DFT results

Calculations on the (11$\bar{2}$0) surface plane of magnesium nickel oxide MgNiO$_2$ (space group R$\bar{3}$m) (6.0 Å thick film) with MACE-MPA-0 (machine-learned potential) yield a specific surface energy of 1.9 J/m^2.
With MACE-MPA-0+D3(BJ) (machine-learned potential), we obtain for a neutral Va$_{In}$ center in wolframite TaInO$_4$ (relative to the pure elements, supercell of 24 atoms) an E$_f$ of 9.4 eV.
Calculations on B27 TiSi with GGA-PBE yield an a-axis length of 6.536 Å, a lattice parameter b of 3.652 Å, a cell length c of 5.010 Å, a D$_{calc}$ of 4.219 g/cc, a ⟨d$_{NN}$⟩ of 2.489 Å and a minimum distance between any two atoms of 2.410 Å. As measured, it has a = 6.55, b = 3.64, c = 4.99 Å (published cell of synthetic TiSi, on the paper's own axes) and a density of 4.34 g/cm³ (FeB type).
Calculations on Ga$_2$In$_2$AsSb$_3$ (space group Amm2) with GGA-PBEsol yield an a-axis length of 4.373 Å, a lattice parameter b of 8.804 Å, a cell length c of 12.46 Å, a D$_{calc}$ of 5.605 g/cc, a ⟨d$_{NN}$⟩ of 2.621 Å and a mean Ga–neighbor distance (4 nearest neighbors) of 2.629 Å.
Calculations on the (010) surface plane of indium aluminum oxide InAlO$_3$ (space group Cc) (6.1 Å thick film) with RPBE yield an ionisation energy of 6.3 eV.
With GGA-PBEsol, we obtain for a neutral Ga vacancy in YGa3 (space group P63/mmc) (24-atom cell) an average DOS within approximately ±0.4 eV of the Fermi level of 0.368 states/eV per atom.
With r2SCAN meta-GGA, we obtain for a W$_{Zr}$ center in zirconium niobium carbide ZrNb$_3$C$_4$ (space group R$\bar{3}$m) (1 in every 4 substituted) an average DOS within approximately ±0.4 eV of the Fermi level of 0.343 states/eV per atom.
Calculations on an Y$_2$TeO$_6$(10$\bar{1}$1) slab (space group R$\bar{3}$) (19.5 Å thick film) with HSE06@PBE yield a theoretical smallest valence-to-conduction band gap at the same k-point of 4.791 eV.
With GGA-PBE, we obtain for a 2D form of indium aluminum gallium selenide In$_3$Al$_2$GaSe$_6$ (remark: doubtful: the cell and its end members may not have kept one structure) a ΔE$_{mix}$ vs. isostructural 2D InGaSe$_2$ and 2D InAlSe$_2$ of -3.574 meV per atom.
With DFT-LDA, we obtain for a R8 Si(11$\bar{2}$0) slab (hydrogen-terminated film, 16.5 Å thick) a CBM depth below vacuum of 4.3 eV.
With EAM (force field), we obtain for intermetallic TaW$_6$ (space group Fmmm) (remark: without LO-TO splitting) a highest Γ-point phonon frequency of 231 cm^-1.
With HSE06@PBE, we obtain for CdZn3O4 (space group Cm) a theoretical band-gap energy of 2.0 eV. Experimentally, CdZn3O4 (alloy, P63mc) has a band gap of 2.46 eV (film, near-band-edge luminescence).
With GGA-PBEsol, we obtain for a rhombohedral NbNaO$_3$(11$\bar{2}$0) slab (space group R3c) (5.5 Å thick film) an ionisation energy of 5.8 eV.
Calculations on P substituting for S (site 1 of 4) in Mo3S4SeTe (space group Cm) (1 in 20) with r2SCAN+D3(BJ) yield an a-axis length of 12.87 Å, a lattice parameter b of 3.264 Å, a cell length c of 9.944 Å, a mean distance between the dopant and its 3 nearest neighbours of 2.405 Å and a relative change in volume per atom of -0.882 %.
With r2SCAN meta-GGA, we obtain for the (110) surface of RhTaO4 (space group I41md) (7.1 Å film) a specific surface energy of 1.6 J/m^2.
With DFT-LDA, we obtain for Fe3NiB4 (space group Imm2) an average DOS within approximately ±0.4 eV of the Fermi level of 0.585 states/eV per atom, a spin polarization near the Fermi level of -52.05 % and a largest on-site spin moment of 1.454 μB.